Computed values

With HSE06, we obtain for Sr₂NaLaIr (space group #123) (on the lattice of Sr2CaLaIr) a D(E) averaged from about 0.2 eV below to about 0.2 eV above E_F of 0.506 states/eV per atom.
Calculations on BaCa2Al (space group P4/mmm) (on the lattice of BaCa2Mg) with LDA (remark: doubtful) yield a D(E) averaged from about 0.2 eV below to about 0.2 eV above E_F of 1.253 states/eV per atom.
With HSE06, we obtain for CoSn-type NiIn (remark: without LO-TO splitting) an ω_max(Γ) of 241 cm^-1.
With PBEsol, we obtain for Ge₆SiC (space group #160) (+0.5% uniaxial strain along [0001]) (remark: without LO-TO splitting) an ω_max(Γ) of 722 cm^-1.
With PBEsol, we obtain for K₃BrCl₂F₆ (space group #12) an average distance from Cl to its 2 nearest neighbors of 1.871 Å and an average distance from Br to its 2 nearest neighbors of 1.975 Å.
With r2SCAN, we obtain for LaNi₂P₂ (space group #139) (at 7.5 GPa) a phonon-limited in-plane resistivity ρ_ab at 300 K of 27.38 micro-ohm cm, a c-axis electron-phonon resistivity at 300 K of 16.33 micro-ohm cm, an electron-phonon coupling constant λ of 0.352 and an electron MFP at 300 K of 8.106 nm. When LaNi2P2 (I4/mmm) at ambient pressure is measured, the resistivity is 152 μΩ cm (polycrystal, 300 K, four-probe ac).
With r2SCAN, we obtain for NiCu₃In₂ (space group #164) a D(E) averaged from about 0.2 eV below to about 0.2 eV above E_F of 0.299 states/eV per atom.
Calculations on La3YTe4F4 (space group P2/m) with HSE06 yield an average distance from La to its 6 nearest neighbors of 2.952 Å and an average distance from Y to its 6 nearest neighbors of 2.455 Å.